Calculated properties

Formula & Space group & Case & Functional & Remark & Result & experiment \\
\hline
PdIn2 & - & (010) film, about 7 Å thick ({100} on the underlying tetragonal axes), with Au for the outermost In & DFT-PBEsol & - & mean NN distance 2.726 Å; thickness excluding van der Waals radii 4.782 Å; nearest-neighbor distance between a substituted site and the rest of the film 2.709 Å & - \\
NiAs-type SnCu & - & - & DFT-r2SCAN & - & E_f 0.0 eV per atom & - \\
Fe1 Rb1 S2(001) surface & C2/c, No. 15 & 4.8 Å thick film & DFT-HSE06 & doubtful: this k-mesh is coarse for a metal & IP 5.1 eV & - \\
ordered InP₀.₈Sb₀.₂(112̄0) surface & R3m, No. 160 & 8.5 Å thick film & vdW-DF-cx & - & IP 5.0 eV & - \\
cubic zirconium nitride(001) surface & - & 6.8 Å thick film & DFT-r2SCAN & - & mean NN distance 2.230 Å; vertical distance between the film's topmost and bottommost nuclei 4.744 Å; shortest nearest-neighbor distance 2.159 Å & - \\
Co1 Ti1(110) surface & Pm3̄m, No. 221 & 6.2 Å thick film & DFT (LDA) & - & electron work function 4.0 eV & - \\
Al5InP4As2 & Cm & - & GFN1-xTB (tight binding) & - & Voigt–Reuss–Hill shear modulus 30.05 GPa; Young's modulus (Voigt–Reuss–Hill average) 78.31 GPa; max. Γ phonon freq. (computed cell) 393.6 cm-1; ΔH_mix relative to In₃P₂As (Cm) and Al₃P₂As (Cm) -106.2 meV per atom & - \\
LiAg3O2 & Ibam & neutral O interstitial, 24-atom cell & DFT-PBE & - & maximum displacement of a host atom from its unrelaxed position 0.609 Å & - \\
fcc iridium(110) surface & - & 6.8 Å thick film & revPBE & doubtful: it includes the strain energy of another functional's geometry & γ_surf 2.6 J/m2 & - \\
ordered Sr₂Hg₀.₅Cd₀.₅Ge & R3̄m, No. 166 & neutral Sr vacancy (next to 3 Cd, 4 Ge and 1 Hg), 32-atom cell, μi = μi(pure element) & DFT-PBEsol & - & defect formation energy 1.0 eV & - \\
C3 Hf3 N3 Ti1 Zr2 & P31m, No. 157 & - & rVV10 & - & DOS within ~0.4 eV of EF 0.331 states/eV per atom & - \\
magnesium plumbide(101̄0) surface & P3̄m1, No. 164 & 5.9 Å thick film & DFT-r2SCAN & - & DOS within ~0.2 eV of EF 0.349 states/eV per atom & - \\
Al1 In2 P3(100) surface & I4̄m2, No. 119 & 4.1 Å thick film & PW91 & - & IP 5.4 eV & - \\
Nb1 S4 W1 & P6̄m2, No. 187 & Ta dopant on a Nb site, substitution level 1/4 & GFN1-xTB (tight binding) & - & DOS within ~0.4 eV of EF 0.466 states/eV per atom & - \\
Au1 Cu1 Sn2(112̄0) surface & P3̄m1, No. 164 & 4.2 Å thick film & DFT-PBEsol & - & DOS within ~0.2 eV of EF 0.499 states/eV per atom & - \\
BaPCl & Cc & (010) surface, 4.7 Å film & DFT-PBEsol & - & IP 3.7 eV & - \\
La1 O14 Y3 Zr4 & R3̄m, No. 166 & - & SevenNet-0+D3(BJ) (machine-learned potential) & - & volume per atom 14 Å^3/atom & - \\
Hf1 Ni1 Si2(100) surface & Pmn2₁, No. 31 & 3.8 Å thick film & WC & - & electron work function 4.3 eV & - \\
InAlSeTe & Pm & - & r²SCAN+D4 & - & theoretical band gap 1.2 eV & - \\
YAgTe2 & P-421m & (100) surface, 6.9 Å film & DFT-PBEsol & - & γ_surf 0.4 J/m2 & - \\
C1 Cr1 Mo1 N1 & P3m1, No. 156 & - & PET-OMat-S (machine-learned potential) & - & lowest q = 0 optical phonon frequency ν_opt (minus sign if imaginary) 169.8 cm-1 & - \\
hexagonal BaVS3 & P63/mmc & - & DFT-PBE & - & calculated density 4.233 g cm⁻³; mean NN distance 2.573 Å; unit cell dimension a 6.718 Å; cell length c 5.709 Å; average bond length from V to its 6 closest atoms 2.377 Å & density = 4.28 g/cm³ (hexagonal, X-ray diffraction), a = 6.719, c = 5.619 Å (diffraction) \\
ordered W₀.₅Mo₀.₅STe & Cm, No. 8 & 2D sheet, 3 layers thick & r²SCAN+D3(BJ) & - & theoretical band gap 1.1 eV & - \\
Ni2GeSi & P21/m & - & DFT-PBEsol & doubtful: it includes the strain energy of another functional's geometry & E_f -0.5 eV per atom & - \\